First-principles data

LiIn7Nb8F48 [R-3] was studied in r2SCAN, where its energy of formation equals -3.06 eV/atom.

Ba4ZnO [C2/m] was studied in r2SCAN, where its energy of formation equals -0.87 eV/atom.

D022 VPd3 was studied in r2SCAN, where its energy of formation equals -0.27 eV/atom.

Within r2SCAN+rVV10, Pb2GeTeSe2 [P3m1] is found to have an energy of formation of -0.43 eV/atom.

TlSeS2 [P1] was studied in r2SCAN+rVV10, where its energy of formation equals -0.11 eV/atom.

Experimentally, TiZnAl2 (alloy, Pm-3m) has a formation enthalpy of -140 kJ/mol (300 K, direct drop calorimetry). TiZnAl2 [P4/mmm] was studied in r2SCAN+rVV10, where its energy of formation equals -0.42 eV/atom.

Bi4Se3S3 [Pmc2_1] was studied in r2SCAN+rVV10, where its energy of formation equals -0.44 eV/atom.

Within HSEsol, In2GeTe [I-42d] is found to have an energy of formation of -0.20 eV/atom.

Within r2SCAN, MoRu4Al3 [P4/mmm] is found to have an energy of formation of -0.63 eV/atom.

Within r2SCAN, Ir2ZrSi [Pnma] is found to have an energy of formation of -1.00 eV/atom.

Within PBEsol, BaLaO [P4/nmm] is found to have an energy of formation of -1.85 eV/atom.

Lu17Al6WO36 [P1] was studied in PBE0, where its energy of formation equals -3.43 eV/atom.

Within r2SCAN+rVV10, Na3Au3Bi2 [R-3m] is found to have an energy of formation of -0.31 eV/atom.

CaMnI4 [C2/m] was studied in r2SCAN+rVV10, where its energy of formation equals -1.31 eV/atom.

Within HSE06, MgHfN2 [I4_1/amd] is found to have an energy of formation of -1.54 eV/atom.

Within r2SCAN+rVV10, Ca7TeBr12 [R-3] is found to have an energy of formation of -2.23 eV/atom.

Within r2SCAN, Zr3Rh7Si4 [C2/m] is found to have an energy of formation of -1.06 eV/atom.

Within PBEsol, ZnAu2O4 [I4_1/amd] is found to have an energy of formation of -0.45 eV/atom.

Ca3Pd6Bi5 [Immm] was studied in r2SCAN, where its energy of formation equals -0.60 eV/atom.

ScWN3 [R3c] was studied in r2SCANh, where its energy of formation equals -1.09 eV/atom.

Within r2SCAN+rVV10, Mg2NCl [R-3m] is found to have an energy of formation of -1.45 eV/atom.

Ca8Ti7SiO24 [I4/m] was studied in HSE06, where its energy of formation equals -3.21 eV/atom.

Within r2SCAN, Cr2Ir [Fd-3m] is found to have an energy of formation of 0.05 eV/atom.

Within r2SCANh, ZrTi(SO4)4 [P-3] (ISPIN = 1) is found to have an energy of formation of -1.97 eV/atom.

Within r2SCAN+rVV10, Ba3BiP [P2_1/c] is found to have an energy of formation of -1.19 eV/atom.

Within r2SCAN, Pd4Ag3 [R-3m] is found to have an energy of formation of -0.06 eV/atom.

LiIn5O8 [F-43m] was studied in r2SCAN+rVV10, where its energy of formation equals -1.87 eV/atom.

Within r2SCAN, Cd2Si2Sb3P [C2] is found to have an energy of formation of -0.04 eV/atom.

NaGaP [C2/m] was studied in r2SCAN+rVV10, where its energy of formation equals -0.49 eV/atom.

Within r2SCANh, Pb24ZrTi7O40 [P1] is found to have an energy of formation of -1.93 eV/atom.

full-Heusler ScCo2Ge was studied in r2SCAN, where its energy of formation equals -0.41 eV/atom.

Within r2SCAN+rVV10, TaFe2B2 [I4/mmm] is found to have an energy of formation of -0.46 eV/atom.